Computed values

Crystal; Symmetry; System; experiment; Theory; Remark; Result
PtNi₃Ti₄Si₄; #215; -; -; DFT (PBE); -; volume 15.1 Å³ per atom
BaSrHfTiO6; F-43m; -; -; DFT (PBEsol); -; E_f -3.29 eV/atom
t-tellurium; -; -; volume 33.77 Å³/atom (diffraction); revTPSS; -; volume 33.9 Å³ per atom
diamond-cubic germanium; #227; -; volume 22.64 Å³/atom (298 K, diffraction); DFT (PBEsol); -; volume 23.0 Å³ per atom
Ga₆Se₅S; -; 2D sheet; -; SCAN; doubtful; ionisation energy 6.20 eV
InSc₂Y₂N₅; #160; neutral Sc vacancy (V_Sc) (site 1 of 2), 30-atom cell; -; r2SCAN meta-GGA; doubtful: the moment doesn't fit the electron count, so bands are partly filled on this k-mesh; "net magnetic moment of the simulation cell (spin only) 2.723 Bohr magnetons; largest atomic spin magnetic moment 0.285 Bohr magnetons"
Sn3SiC4; P-43m; -; -; DFT (PBEsol); -; volume 14.3 Å³ per atom
GaInSSe; #160; -; -; PET-OMAD-S+D3(BJ) (machine-learned potential); -; "Hill shear modulus 13.46 GPa; E_VRH 35.85 GPa; elastic tensor component C11 83.29 GPa; elastic tensor component C12 30.15 GPa; elastic tensor component C13 14.36 GPa; elastic tensor component C33 50.87 GPa"
NiPtSi₂; #31; (100)-oriented surface, 3.5 Å film; -; DFT (PBEsol); -; density of states within about 0.2 eV of the Fermi energy 0.724 states/eV per atom
Sc₂AsPO₈; #119; -; -; SevenNet-0+D3(BJ) (machine-learned potential); -; bulk modulus B0 155 GPa
RhCo; C2/m; (100) surface, 4.2 Å film; -; DFT (PBEsol); -; work function φ 5.17 eV
HfTi3; P4/mmm; -; -; LDA (VWN); -; density of states within about 0.4 eV of the Fermi energy 1.729 states/eV per atom
Zn₂Ge₂As₃P; #5; -; -; DFT (PBE); -; volume 22.7 Å³ per atom
AgBaAs; #194; Se replacing As (Se_As), 1 in 8; -; mBJ; -; "computed max. energy gap near EF 0.532 eV; computed energy separation between the highest filled and lowest empty states 0.000 eV"
PtTiSi₂; #11; (010)-oriented surface, 7.4 Å film; -; DFT (PBE); -; work function φ 4.39 eV
BiScSb₂Se₃Te₃; #6; -; -; DFT (PBE); -; "hole effective mass (harmonic mean over directions) 0.629 m_0; enthalpy of mixing ΔH_mix from the Pm end members Bi₂Sb₂Se₃Te₃ and Sc₂Sb₂Se₃Te₃ 2.136 meV/atom"
ZrCu₂P₂; #164; (0001)-oriented surface, 18.2 Å film; -; DFT (PBEsol); -; surface energy 0.80 J/m2
GeCrTe₃; #148; 2D sheet, 1 layer; -; rev-vdW-DF2; -; magnetization M 0.60 μB per atom
Ta2NbVSe16; I422; -; -; DFT (PBEsol); -; E_f -0.53 eV/atom
Ni3Sn; Pmmn; (100) surface, 4.3 Å film; -; r2SCAN meta-GGA; doubtful: it includes the strain energy of another functional's geometry; surface energy 1.56 J/m2
HfGeSi₄N₈; #6; -; -; DFT (PBEsol); doubtful; hole effective mass (harmonic mean over directions) 1.520 m_0
ZnNi; -; (110) slab, about 12 Å thick; -; DFT (PBE); doubtful; density of states within about 0.2 eV of the Fermi energy 0.409 states/eV per atom
PtW; #51; (001)-oriented surface, 5.0 Å film; -; DFT (PBE); -; "mean distance to the closest neighbouring atom 2.731 angstrom; distance between the top and bottom atomic planes of the slab 3.038 angstrom; min. internuclear distance 2.731 angstrom"
NaKI₂; #166; -; -; r2SCAN meta-GGA; doubtful: it includes the strain energy of another functional's geometry; E_f -1.70 eV/atom
Mn2FeO6; Cmce; sheet, 2 layers; -; PBE+D3(BJ); not the ground state; cleaving energy 0.25 J/m2
cubic scandium dodecaboride; -; (001)-oriented surface, 11.1 Å film; -; optB88-vdW; -; density of states within about 0.2 eV of the Fermi energy 0.160 states/eV per atom
titanium (Ti); #225; (001)-oriented surface, 8.2 Å film; -; DFT (PBE); -; density of states within about 0.2 eV of the Fermi energy 1.679 states/eV per atom
Mg2AsI; P3m1; (11-20) surface, 8.2 Å film; -; DFT (PBE); -; ionisation energy 4.88 eV
GaAlIn₂O₆; #146; -; -; r2SCAN meta-GGA; doubtful: it includes the strain energy of another functional's geometry; enthalpy of mixing ΔH_mix from the R32 end members InGaO₃ and InAlO₃ -1.211 meV/atom
Y₂LaN₃; #164; C replacing N (C_N) (next to 3 La and 3 Y), 1 in 12; -; DFT (PBEsol); -; "net magnetic moment of the simulation cell (spin only) 0.982 Bohr magnetons; largest atomic spin magnetic moment 0.446 Bohr magnetons"
Mo₄S₃Se₅; #156; Nb replacing Mo (Nb_Mo) (site 2 of 4), 1 in 12; -; rev-vdW-DF2; -; computed energy separation between the highest filled and lowest empty states 0.000 eV
NbTaY₂O₈; #1; -; -; DFT (PBE); -; CBM effective mass 1.84 m_0